1T-TiTe2 (space group P-3m1) / r²SCAN+rVV10 / volume 27.3 Å³/atom [measured: volume = 26.76 Å³/atom (diffraction)]
orthorhombic BiTiO3 (space group Pnma, #62) / r²SCAN+U+rVV10 / volume 12.4 Å³/atom
rhombohedral Cu2NiIn (space group R3m, #160) / r²SCAN / volume 13.5 Å³/atom
K3OsNb2O6(BO3)2 (space group Pmm2) / r²SCAN / volume 12.9 Å³/atom
TiSn3Sb5 (space group C2/m) / r²SCAN+rVV10 / volume 26.4 Å³/atom
Zr2Ag9As5 (space group P21/m), no spin / r²SCAN+rVV10 / volume 18.1 Å³/atom
rhombohedral TiTaN3 (space group R3c, #161) / r²SCANh / volume 10.9 Å³/atom
monoclinic Zr2Cr3Bi (space group P21/m, #11) / r²SCAN / volume 19.1 Å³/atom
trigonal Mg5CrAs4 (space group P-3m1, #164) / r²SCAN+rVV10 / volume 20.2 Å³/atom
orthorhombic Hf2VN4 (space group Cmcm, #63) / r²SCAN / volume 11.3 Å³/atom
ZnInTe (space group P-3m1) / r²SCAN+rVV10 / volume 31.0 Å³/atom
orthorhombic MgZnS2 (space group Pca21, #29) / r²SCANh / volume 21.1 Å³/atom
trigonal Fe2PdSn (space group P3m1, #156) / r²SCAN / volume 15.7 Å³/atom
Ag2IrGa (space group Amm2) / r²SCAN / volume 15.8 Å³/atom
tetragonal Ta4MnFe (space group P4/mmm, #123) / r²SCAN / volume 15.6 Å³/atom
orthorhombic PtIrBr7 (space group C222, #21) / r²SCAN+rVV10 / volume 30.4 Å³/atom
Co2Sn5 (space group C2/c) / r²SCAN / volume 19.9 Å³/atom
AlSi2Bi (space group I4/mmm) / r²SCAN+rVV10 / volume 22.6 Å³/atom
SrIn2ZrN4 (space group R-3m) / r²SCAN / volume 15.2 Å³/atom
triclinic ZrNb2O5 (space group P-1, #2) / r²SCAN / volume 12.7 Å³/atom
B2PS (space group P-3m1) / r²SCAN+rVV10 / volume 12.7 Å³/atom
trigonal Tl5Gd3O12 (space group P-3m1, #164) / r²SCAN / volume 15.3 Å³/atom
orthorhombic LiV2Mo4N8 (space group Pbam, #55) / r²SCAN / volume 9.7 Å³/atom
monoclinic SrCoPd (space group P21/m, #11) / r²SCAN / volume 21.4 Å³/atom
monoclinic Tl2Sn2TaO5 (space group Pc, #7) / r²SCAN / volume 17.8 Å³/atom
monoclinic LiHf2O3(BO3) (space group P21/c, #14) / r²SCAN / volume 10.5 Å³/atom
CrMoF7 (space group P-1) / r²SCAN+U+rVV10 / volume 12.4 Å³/atom
tetragonal Li13Mn4(PO4)3P4 (space group I-42m, #121) / HSE06 / volume 12.2 Å³/atom
monoclinic La2Mg3N4 (space group P21/m, #11) / r²SCAN / volume 14.9 Å³/atom
zinc blende PtC / r²SCAN+rVV10 / volume 12.8 Å³/atom
monoclinic Ba5CuC2O2 (space group C2/m, #12) / r²SCAN / volume 29.8 Å³/atom
rhombohedral PbTiO3 (space group R-3, #148) / r²SCAN+U+rVV10 / volume 15.3 Å³/atom [measured: PbTiO3 (P4mm): volume = 12.67 Å³/atom (158 K, diffraction)]